First-principles data

Within PET-OMAD-S (machine-learned potential), Ba2Y2O5 (C2/m) is found to have a cell volume per atom of 17.0 Å^3/atom.
Within r2SCAN+rVV10, Mg2LaNbO6 (R3) is found to have a cell volume per atom of 11.9 Å^3/atom.
Within PET-MAD-S 1.6 (machine-learned potential), PtSbSe (Pmn2_1) is found to have a cell volume per atom of 22.7 Å^3/atom.
CaAgSi3 (I4mm) was studied in DFT (PBEsol), where its cell volume per atom equals 18.4 Å^3/atom.
KHg2-type SrAl2 was studied in DFT (PBEsol), where its cell volume per atom equals 24.4 Å^3/atom.
Within HSE12+SOC, ordered In0.6Al0.4P0.6Sb0.4 (R3m) is found to have a cell volume per atom of 26.8 Å^3/atom.
Within DFT (r2SCAN), ordered Sn0.5Si1.5GeN4 (Pm) is found to have a cell volume per atom of 12.0 Å^3/atom.
Within DFT (PBEsol), AlBN2 (P-4m2) (at 6 gigapascals) is found to have a cell volume per atom of 7.9 Å^3/atom.
Within r2SCAN+rVV10, Pd5AgS (P4/mmm) is found to have a cell volume per atom of 15.3 Å^3/atom.
Sb2SO6 (C2/c) was studied in DFT (PBEsol), where its cell volume per atom equals 13.4 Å^3/atom.
Sc3CoAl3SiGe (P-6) was studied in hybrid DFT (HSE06), where its cell volume per atom equals 16.5 Å^3/atom.
Within DFT (PBEsol), MgIrGa (I4mm) (+1% (001) biaxial strain) is found to have a cell volume per atom of 15.1 Å^3/atom.
W2Mo2Si7Ge (I4mm) was studied in r2SCAN+SOC, where its cell volume per atom equals 13.6 Å^3/atom.
Ti3VW2Rh3Ga3 (Imm2) was studied in DFT (r2SCAN) (remark: not the ground state), where its cell volume per atom equals 14.8 Å^3/atom.
TiNbIr6 (P4/mmm) was studied in PET-MAD-S 1.6 (machine-learned potential), where its cell volume per atom equals 14.6 Å^3/atom.
VO2(R) was studied in HSE12s, where its cell volume per atom equals 9.6 Å^3/atom. In the lab, it shows a volume of 9.77 Å³/atom (diffraction).
Within DFT (r2SCAN), Sn5Ge4Si3 (P3m1) is found to have a cell volume per atom of 26.9 Å^3/atom.
Mg2CdZnO4 (Amm2) was studied in PET-OMAD-S+D3(BJ) (machine-learned potential), where its cell volume per atom equals 12.6 Å^3/atom.
Fe2CoGe (P4/mmm) (+0.5% biaxial strain in the (100) plane) was studied in HISS, where its cell volume per atom equals 13.2 Å^3/atom.
Within r2SCAN-L, Au2SiS3 (Cc) is found to have a cell volume per atom of 22.1 Å^3/atom.
In5N4As (Imm2) was studied in r2SCAN+rVV10, where its cell volume per atom equals 17.4 Å^3/atom.
KSe (Immm) was studied in DFT (r2SCAN), where its cell volume per atom equals 37.0 Å^3/atom.
LaZnAs (P3m1) was studied in DFT (r2SCAN), where its cell volume per atom equals 23.2 Å^3/atom.
Within CHGNet 0.3.0 (machine-learned potential), YNi2B2C (I4/mmm) (+2.4% (100) biaxial strain) is found to have a cell volume per atom of 11.0 Å^3/atom.